Computed values

Formula	Symmetry	System	Functional	Remark	Result	expt.
InAlAsSb	Pmm2, no. 25	-	DFT (PBE)	without LO-TO splitting	highest Γ-point phonon frequency 317 1/cm	-
ZrMoN2	P-3m1	-1.5% biaxial strain in the (11-20) plane	PET-OMat-S (machine-learned potential)	-	strain energy 8.240 meV/atom; average of the two in-plane principal stresses (tension taken as positive) -7.952 GPa	-
bcc Li	-	-	SevenNet-0 (machine-learned potential)	-	volume 20.1 Å³ per atom	volume 21.63 Å³/atom (293 K, diffraction)
HfPd2NiSi4	Pm, no. 6	-	PET-OMat-S (machine-learned potential)	-	modulus of rigidity (Hill average) 42.00 GPa; Hill-averaged Young's modulus 114.2 GPa; Poisson's ratio (Voigt–Reuss–Hill average) 0.359; speed of sound (longitudinal, polycrystalline) 4.976 km/s; vt (polycrystal) 2.335 km/s; Debye temperature derived from elastic moduli 316.2 K	-
Te	Pm-3m, no. 221	+2% (001) biaxial strain, out-of-plane dimension fixed	DFT (LDA)	-	average nearest-neighbor distance 3.140 Å; minimum first-shell coordination distance d_min of Te 3.140 Å; maximum distance from Te to its first-shell neighbors 3.203 Å	-
w-InN	-	uniaxial strain ∥ [1-100]: +0.75%	GFN1-xTB (tight binding)	-	volume 17.5 Å³ per atom	unstrained InN (P63mc): volume 15.39 Å³/atom (diffraction)
MgCdCu2O4	Pm, no. 6	-	DFT (PBEsol)	-	DOS within ~0.2 eV of EF 0.670 states/eV per atom; spin polarisation of the electronic states near the Fermi level -35.82 %; largest atomic spin magnetic moment 0.422 Bohr magnetons	-
CuSbS2	Pnma, no. 62	-	LDA+U	-	computed direct band gap 1.218 eV	smallest direct gap 1.6 eV (300 K, optical absorption)
ScGaO3	P63/mmc, no. 194	ε_biax = +1.2% in the (11-20) plane	LAK	-	computed band gap 3.73 eV	-
CrTi2HfN4	Pmmm, no. 47	ε_biax = +2% in the (001) plane	DFT (PBE)	-	DOS within ~0.2 eV of EF 0.408 states/eV per atom; spin polarisation of the electronic states near the Fermi level -5.43 %; largest atomic spin magnetic moment 2.059 Bohr magnetons	-
Mo2Co	Fm-3m, no. 225	P = 3 GPa	DFT (PBE)	-	DOS within ~0.2 eV of EF 1.247 states/eV per atom	-
arsenopyrite FeAsS	-	-	hybrid DFT (HSE06)	-	computed band gap 1.45 eV	band gap 0.78 eV
NaBa2LaTi4O12	P4/mmm	-	DFT (r2SCAN)	doubtful	electron effective mass 0.65 m₀	-
cubic SrTiO3	Pm-3m, no. 221	ε_biax = -3% in the (111) plane	DFT (PBE)	-	electron effective mass 0.53 m₀	SrTiO3 (Pm-3m): electron mass 1.8 mₑ (roughly, a density-of-states mass, at light doping, below 9 K, from the electronic specific heat, on Nb-doped single crystals)
PtPb	P63/mmc, no. 194	-	DFT (PBE)	-	lowest optical phonon frequency at Γ (imaginary shown as negative) 69.89 1/cm	-
LaGaSe3	Imma, no. 74	-	PET-OMAD-S (machine-learned potential)	-	ΔEf -1.03 eV per atom	-